Crystal & Symmetry & System & Functional & Remark & Formation energy [eV per atom] & measured \\
\hline
ZrNb3Al2C2 & No. 156 & - & r²SCAN+rVV10 & - & -0.66 & - \\
CoPtSe4 & No. 12 & two-dimensional crystal, 1L nanosheet & r²SCAN+rVV10 & - & -0.24 & - \\
YNiCuZn & No. 160 & - & DFT-r2SCAN & - & -0.32 & - \\
Au3In3S3TeSe2 & No. 8 & - & DFT-PBEsol & - & -0.20 & - \\
A15 V3Si & Pm-3n & - & DFT-r2SCAN & - & -0.51 & formation enthalpy -150.62 kJ/mol (298 K) \\
BeCd2Hg2S5 & No. 1 & - & DFT-PBEsol & - & -0.52 & - \\
teepleite (Na2H4BO4Cl) & - & - & SevenNet-l3i5 (machine-learned potential) & - & -1.58 & - \\
InGaNAs & R3m & - & r²SCAN+D3(BJ) & - & -0.06 & - \\
V2SnPt2Se10 & No. 8 & - & MACE-MPA-0 (machine-learned potential) & doubtful: it includes the strain energy of another functional's geometry & -0.46 & - \\
RuCo5Ni & No. 160 & - & DFT-r2SCAN & - & 0.09 & - \\
Ba3SrIn4P4 & No. 107 & - & DFT-r2SCAN & - & -0.85 & - \\
Nb2WMo & No. 123 & - & DFT-HSE06 & doubtful: it includes the strain energy of another functional's geometry & -0.09 & - \\
Ta3NbCo8Ga4 & No. 221 & - & WC & doubtful: it includes the strain energy of another functional's geometry & -0.37 & - \\
Pt2Ag3 & No. 166 & - & DFT-HSE06 & doubtful: it includes the strain energy of another functional's geometry & -0.07 & - \\
Co7Pt & No. 225 & - & DFT-r2SCAN & - & -0.04 & - \\
Pb6S2SeTe3 & No. 12 & - & r²SCAN+rVV10 & - & -0.59 & - \\
Ga7Te10 & No. 155 & - & r²SCAN+rVV10 & - & -0.39 & formation enthalpy -958 kJ/mol (relying on a tabulated enthalpy of Ga₂Te₃, at 298 K, by the electromotive force method) \\
La2PtAs & No. 63 & - & WC & doubtful: it includes the strain energy of another functional's geometry & -1.27 & - \\
Sr3TiAl2O9 & No. 164 & - & DFT-r2SCAN & - & -3.11 & - \\
HfNb2P & No. 63 & - & DFT-HSE06 & doubtful: it includes the strain energy of another functional's geometry & -0.92 & - \\
Li2PbF6 & No. 162 & - & vdW-DF3-opt2 & doubtful: it includes the strain energy of another functional's geometry & -2.53 & - \\
SnSi2N4 & No. 11 & - & PBEsol+D3 & - & -0.83 & - \\
ZrNbSn2Se8 & No. 6 & - & BEEF-vdW & doubtful: it includes the strain energy of another functional's geometry & -0.63 & - \\
Na3InP2 & No. 14 & - & DFT (LDA) & doubtful: it includes the strain energy of another functional's geometry & -0.41 & - \\
Nb3V3CoRh & No. 146 & - & PET-OMat-S (machine-learned potential) & - & -0.14 & - \\
Ba3ZrFe2O9 & No. 164 & - & DFT-r2SCAN & - & -2.65 & - \\
Ni5Si & No. 189 & - & r²SCAN+rVV10 & doubtful: it includes the strain energy of another functional's geometry & -0.25 & - \\
CaNi2In2 & I4/mmm & - & DFT-PBEsol & - & -0.21 & - \\
Cd3HgSeS3 & No. 38 & - & WC & - & -0.58 & - \\
Ag12Al5Ga & No. 189 & - & WC & doubtful: it includes the strain energy of another functional's geometry & -0.12 & - \\
Hf2TiMoN2 & No. 38 & - & optB88-vdW & doubtful: it includes the strain energy of another functional's geometry & -1.21 & - \\
Mg3Y3PtPd2 & No. 189 & - & WC & doubtful: it includes the strain energy of another functional's geometry & -0.76 & - \\